Computed values

When cubic lead(II) titanate (space group Pm-3m) is calculated with r2SCANh, the heat of formation is -2.52 eV/atom. Measurements on PbTiO3 (P4mm) find a formation enthalpy of -1194 kJ/mol (298 K, Kubaschewski's thermochemical tables).

When Ba2NiIrO6 (space group Fm-3m) is calculated with r2SCAN+U, the D_calc is 7.89 g/cm³ and the formation energy ΔEcp relative to the most competing phases is -27 meV atom⁻¹.

When rhombohedral bismuth(III) iodide (space group R-3) is calculated with an optimally tuned hybrid with spin-orbit coupling, the calculated Eg is 2.25 eV. Measurements on it find a band gap of 1.67 eV.

When TaO (tantalum(II) oxide) (space group Pm-3m) is calculated with DFT (PBE), the heat of formation is -1.96 eV/atom.

We ran HSE06 hybrid DFT on TlVCl3 (space group P63/mmc) and found that its calculated minimum direct band gap is 3.50 eV.

When BaZn2Al2 (space group I4/mmm) is calculated with r2SCAN meta-GGA, the magnetization M is 0.00 Bohr magnetons per atom.

We ran DD-RSH-CAM with spin-orbit coupling on BiAl(BO3)2 (space group R-3) and found that its calculated Eg^dir − Eg (DD-RSH-CAM) is 0.16 eV.

When Zr3O (space group R-3c) is calculated with r2SCAN meta-GGA, the D_calc is 6.68 g/cm³, the formation energy ΔEcp relative to the most competing phases is -21 meV atom⁻¹, the E_coh is 6.50 eV/atom and the N(EF) is 0.34 per eV per atom.

When ZnBe2N2 (space group R3m) is calculated with an optimally tuned hybrid (PBE-based), the optimally tuned αSR is 26.4 % and the quadratic spread of the Wannier function used to tune the functional is 1.22 Å².

We ran DFT (PBE) on LuIr2 (space group P63/mmc) and found that its volume is 17.6 A^3/atom. When LuIr2 (Fd-3m) is measured, the volume is 17.30 Å³/atom (diffraction).

We ran the free ion's multiplets on NaGdSiS4 (space group Pnma) and found that its theoretical free-ion effective moment per f ion at 300 K is 7.9 μB.

We ran r2SCAN+U on Hg2Ni3F15 (space group P1) and found that its magnetization M is 0.15 Bohr magnetons per atom.